- ZrIrIn5 [P4/mmm]: PET-MAD-S 1.6 (machine-learned potential) c44 31.37 GPa, νH 0.325, speed of sound (longitudinal, polycrystalline) 3.607 km/s, transverse wave speed cT in a polycrystalline solid 1.837 km/s, Debye characteristic temperature from elastic data 219.0 K
- Rb2PbCd2Se4 [C2/m], +3% uniaxial strain along [010]: r2SCAN meta-GGA strain-induced change in total energy 3.694 meV/atom, tension-positive uniaxial stress 1.242 GPa
- Sr₂BN₂Cl [R3̄m, No. 166]: DFT (PBEsol) Voigt–Reuss–Hill shear modulus 17.53 GPa, E_Hill 47.19 GPa, c11 86.66 GPa, c12 41.29 GPa, c13 32.94 GPa
- silica [P6₃22, No. 182]: SevenNet-l3i5 (machine-learned potential) (remark: without LO-TO splitting) top zone-centre optical mode 1219 cm⁻¹ [observed: SiO2 (rutile (stishovite), P42/mnm): highest zone-centre phonon = 967 cm⁻¹ (Raman scattering)]
- PtIrNi2Al4 [Pmm2]: DFT (PBEsol) Voigt–Reuss–Hill shear modulus 77.01 GPa, E_Hill 204.4 GPa, νH 0.327, speed of sound (longitudinal, polycrystalline) 5.502 km/s, transverse wave speed cT in a polycrystalline solid 2.789 km/s, Debye characteristic temperature from elastic data 397.4 K
- CoPt [P4/nmm, No. 129]: MS-PBEl ΔEf -0.1 eV per atom [observed: CoPt (P4/mmm): formation enthalpy = -25 kJ/mol (thermochemical compilation)]
- PtAu [P6₃/mmc, No. 194]: BLYP electronic DOS in a window of about ±0.2 eV centered on the Fermi energy 0.605 states/eV per atom, mean carrier speed at the Fermi energy 6.354 10⁵ m/s
- Cd₂Hg₂SeTe₃ [P3m1, No. 156]: DFT (PBEsol) Voigt–Reuss–Hill shear modulus 13.32 GPa, E_Hill 36.21 GPa, c11 61.48 GPa, c12 36.53 GPa, c13 29.32 GPa, c33 73.06 GPa
- La₃Bi₆SbAs₂ [C2/m, No. 12], ε_biax = +1% in the (010) plane: HSE06 hybrid DFT V/N 29 Å3/atom
- Zr2SiGeO8 [I-4m2]: r2SCAN meta-GGA Voigt–Reuss–Hill shear modulus 98.00 GPa, E_Hill 255.9 GPa, highest Γ-point phonon frequency of the simulation cell 976.1 cm⁻¹, mixing enthalpy with respect to I41/amd ZrSiO₄ and I41/amd ZrGeO₄ 6.471 meV/atom, νH 0.305, speed of sound (longitudinal, polycrystalline) 8.369 km/s
- Na₂HfWO₆ [R3̄, No. 148]: HSE06 hybrid DFT V/N 12 Å3/atom
- Ta₂AlB [P6₃/mmc, No. 194]: DFT-LDA ΔEf -0.5 eV per atom